First-principles data

wurtzite GeSi, +1.2% shear strain between [11-20] and [0001] by HSE (remark: without LO-TO splitting) -> maximum zone-center phonon frequency (no LO-TO splitting) 420 1/cm; vs experiment: Si0.5Ge0.5 (diamond-type random alloy, Fd-3m): highest zone-centre phonon = 490 cm⁻¹ (film, 300 K, Raman scattering)
Ba₂O₆RhTa [Fm3̄m, no. 225] by PET-OMAD-S (machine-learned potential) (remark: without LO-TO splitting) -> maximum zone-center phonon frequency (no LO-TO splitting) 784 1/cm